Calculated properties

B3LYP gives hexagonal lithium peroxide a calculated VBM–CBM gap of 4.71 eV. When it is measured, the optical gap is 3.0 eV (powder, 295 K, UV/Vis diffuse reflectance).